Simulation summary

| crystal | symmetry | case | expt. | theory | result |
|---|---|---|---|---|---|
| Sr₂TiPtO₆ | I4/m, #87 | Bi at the Pt position, substituted fraction x = 1/4 | - | r2SCAN | a 5.575 angstrom; lattice constant c 8.033 angstrom; mean dopant–neighbour distance over the 6 closest atoms 2.143 angstrom; relative change in mean atomic volume 3.236 % |
| cadmium silicon phosphide chalcopyrite | - | Se at the Cd position, substituted fraction x = 1/10 | - | r2SCAN | a 5.749 angstrom; lattice constant c 10.31 angstrom; mean dopant–neighbour distance over the 4 closest atoms 2.670 angstrom; relative change in mean atomic volume 0.286 % |
| Cd₃Zn₄Se₇ | R3, #146 | - | - | r2SCAN | a 10.96 angstrom; lattice constant c 10.16 angstrom |
| Y₃Ni₈Ag | Cm, #8 | - | - | r2SCAN | a 8.592 angstrom; unit-cell parameter b 4.961 angstrom; lattice constant c 8.634 angstrom |
| beta1-trinickel silicide | - | Rh at the Ni position, substituted fraction x = 1/24 | - | r2SCAN | a 3.480 angstrom; mean dopant–neighbour distance over the 12 closest atoms 2.504 angstrom; relative change in mean atomic volume 1.383 % |
| In₃BiTe | P2₁/m, #11 | - | - | PBEsol | a 7.120 angstrom; unit-cell parameter b 4.598 angstrom; lattice constant c 9.663 angstrom; ρ 7.570 g/cm^3; average distance from each atom to its closest neighbor 3.062 angstrom; cell angle beta (conventional cell) 109.2 degrees |
| cubic antiperovskite Ca₃GeO | Pm-3m, #221 | Na at the Ca position, substituted fraction x = 1/24 | - | r2SCAN | a 4.708 angstrom; relative change in mean atomic volume -0.521 % |
| SrCa2TeO6 | R-3 | - | - | r2SCAN | a 5.923 angstrom; lattice constant c 14.11 angstrom |
| ZrNi₂P₂ | I4/mmm, #139 | Sc at the Zr position, substituted fraction x = 1/5 | - | r2SCAN | a 3.706 angstrom; lattice constant c 9.371 angstrom; mean dopant–neighbour distance over the 16 closest atoms 2.914 angstrom; relative change in mean atomic volume 0.058 % |
| W₃VS₇Te | P3m1, #156 | Sb at the W position (site 1 of 3), substituted fraction x = 1/12 | - | rVV10 | a 3.302 angstrom; lattice constant c 25.09 angstrom; mean dopant–neighbour distance over the 6 closest atoms 2.584 angstrom; relative change in mean atomic volume 2.046 % |
| ZrSnS₂Te₂ | - | two-dimensional structure | - | r2SCAN | a 3.817 angstrom; unit-cell parameter b 6.888 angstrom; separation of the outermost nuclei along the surface normal 3.265 angstrom |
| ZrPd₇As₂ | Fmmm, #69 | Pt at the Pd position (12-fold site), substituted fraction x = 1/21 | - | r2SCAN | a 5.739 angstrom; unit-cell parameter b 5.738 angstrom; lattice constant c 20.05 angstrom; mean dopant–neighbour distance over the 12 closest atoms 2.844 angstrom; relative change in mean atomic volume 0.072 % |
| D019 WCo₃ | P6₃/mmc, #194 | Ti at the W position, substituted fraction x = 1/6 | - | r2SCAN | a 5.060 angstrom; lattice constant c 4.072 angstrom; mean dopant–neighbour distance over the 12 closest atoms 2.540 angstrom; relative change in mean atomic volume -0.659 % |
| Sc₃GeTe₂ | Fddd, #70 | - | - | r2SCAN | a 8.199 angstrom; unit-cell parameter b 11.56 angstrom; lattice constant c 24.38 angstrom; ρ 5.321 g/cm^3; average distance from each atom to its closest neighbor 2.779 angstrom; shortest interatomic distance 2.707 angstrom |
| NbMoCo6 | Pmm2 | Fe substituting for Mo, 1 in 4 | - | r2SCAN | a 4.165 angstrom; unit-cell parameter b 4.988 angstrom; lattice constant c 4.566 angstrom; mean dopant–neighbour distance over the 12 closest atoms 2.554 angstrom; relative change in mean atomic volume -0.194 % |
| wurtz-stannite MgCu₂SiSe₄ | - | - | a = 7.953, b = 6.797, c = 6.507 Å (single crystal, 293 K, single-crystal X-ray diffraction, on the paper's own axes) | HSE06 | a 7.984 angstrom; unit-cell parameter b 6.835 angstrom; lattice constant c 6.538 angstrom |
| Ti2IrRhCo2Al2 | P-4m2 | - | - | r2SCAN | a 4.230 angstrom; lattice constant c 5.980 angstrom |
| Mg₄Au₃As | R-3m, #166 | - | - | r2SCAN | a 4.632 angstrom; lattice constant c 23.35 angstrom |
| Ti6CuAl5 | Cmmm | Mo substituting for Ti (next to 6 Al, 2 Cu and 4 Ti), 1 in 18 | - | r2SCAN | a 3.926 angstrom; unit-cell parameter b 11.64 angstrom; lattice constant c 8.201 angstrom; mean dopant–neighbour distance over the 12 closest atoms 2.780 angstrom; relative change in mean atomic volume -0.458 % |
| HPb2PF10 | P-1 | - | - | r2SCAN+rVV10 | a 4.527 angstrom; unit-cell parameter b 4.704 angstrom; lattice constant c 8.716 angstrom |
| Cs₂HgF₅ | P4/mmm, #123 | In at the Hg position, substituted fraction x = 1/4 | - | r2SCAN | a 6.461 angstrom; lattice constant c 4.504 angstrom; mean dopant–neighbour distance over the 6 closest atoms 2.078 angstrom; relative change in mean atomic volume 0.649 % |
| ordered Cd₀.₂₅Zn₀.₇₅S | Cm, #8 | - | - | HSE06 | a 14.50 angstrom; unit-cell parameter b 3.906 angstrom; lattice constant c 6.793 angstrom |
| PdIn | Pm-3m | Si substituting for In, 1 in 16 | - | r2SCAN | a 3.258 angstrom; mean dopant–neighbour distance over the 8 closest atoms 2.597 angstrom; relative change in mean atomic volume -0.846 % |
| Rh2In2Sn | P4/mbm | - | - | r2SCAN | a 7.030 angstrom; lattice constant c 3.778 angstrom |
| ordered In₀.₂₅Ga₀.₇₅Sb | P3m1, #156 | - | - | r2SCAN | a 4.404 angstrom; lattice constant c 14.55 angstrom |
| Nb8Mn | I4/mmm | - | - | r2SCAN | a 9.765 angstrom; lattice constant c 3.239 angstrom; ρ 8.584 g/cm^3; average distance from each atom to its closest neighbor 2.757 angstrom; shortest interatomic distance 2.722 angstrom |
| US₂O₉ | P-1, #2 | - | a = 6.478, b = 6.842, c = 8.001 Å (on the paper's own axes) | PBEsol | a 6.612 angstrom; unit-cell parameter b 6.878 angstrom; lattice constant c 8.105 angstrom |
| KV₅S₈ | C2/m, #12 | - | - | r2SCAN | a 17.95 angstrom; unit-cell parameter b 3.469 angstrom; lattice constant c 8.545 angstrom |
| Ge₁₀Si₅C | P1, #1 | - | - | r2SCAN | a 3.867 angstrom; unit-cell parameter b 6.706 angstrom; lattice constant c 12.80 angstrom |
| In₄SbTe₃ | I4/mmm, #139 | - | - | r2SCAN | a 6.198 angstrom; lattice constant c 12.32 angstrom; ρ 6.763 g/cm^3; average distance from each atom to its closest neighbor 3.060 angstrom; shortest interatomic distance 3.021 angstrom |
| NbFe₈Al₃ | P3m1, #156 | - | - | r2SCAN | a 4.803 angstrom; lattice constant c 7.769 angstrom |
| TaMo₂CrN₂ | P4mm, #99 | Nb at the Ta position, substituted fraction x = 1/4 | - | PBEsol | a 3.028 angstrom; lattice constant c 7.568 angstrom; mean dopant–neighbour distance over the 5 closest atoms 2.165 angstrom; relative change in mean atomic volume 0.046 % |